1. AlGa3Sb2Bi2 [Fmm2]: hybrid DFT (HSE06) theoretical energy band gap 0.0 eV
2. Cu3SbS4 [P-43m]: DFT (LDA) atomic volume 18 Å³/atom [expt.: Cu3SbS4 (I-42m): volume 19.49 Å³/atom (diffraction)]
3. Ba2Pb3SnS6 [C2]: ωB97X (remark: doubtful: it includes the strain energy of another functional's geometry) formation energy referenced to the C2/m phases of Ba5SnS6 and Pb5SnS6 -21.51 meV per atom
4. InGaF6 [R-3]: DFT-PBEsol elastic stiffness constant C33 87.87 GPa, elastic stiffness constant C44 48.76 GPa, ν_H 0.079, isotropic aggregate V_P 3.771 km/s, v_t (polycrystal) 2.549 km/s, Debye temperature from elastic constants 349.4 K
5. Zr3WSi2 [Fmm2]: HSE12s average DOS within approximately ±0.2 eV of the Fermi level 0.514 states/eV per atom
6. YAgF4 [P4/mmm], fixed LaAgF4 cell: TASK median optical transition energy 12.95 eV
7. Ti2CSb [R-3m]: PET-OMat-S (machine-learned potential) (remark: without LO-TO splitting) highest Γ-point phonon frequency 590 1/cm
8. TlPdF3 [Pm-3m]: DFT (LDA) average DOS within approximately ±0.4 eV of the Fermi level 0.282 states/eV per atom
9. RbCs4AuP2 [R-3m]: hybrid DFT (HSE06) (remark: without LO-TO splitting) highest Γ-point phonon frequency 291 1/cm
10. Ru2CuAl [I4/mmm], on the lattice of Pt2CuAl: DFT (r2SCAN) ab-plane ρ × λ 5.354 10⁻¹⁶ Ω m², out-of-plane (c-axis) ρλ product 6.425 10⁻¹⁶ Ω m²
11. YZrIr2Al [I-4m2], [001] axis strained uniaxially by -1.2%: r²SCAN+SOC atomic volume 20 Å³/atom
12. Ga5Al2As4Sb3 [R3m], -1.5% (10-10) biaxial strain: GAM atomic volume 27 Å³/atom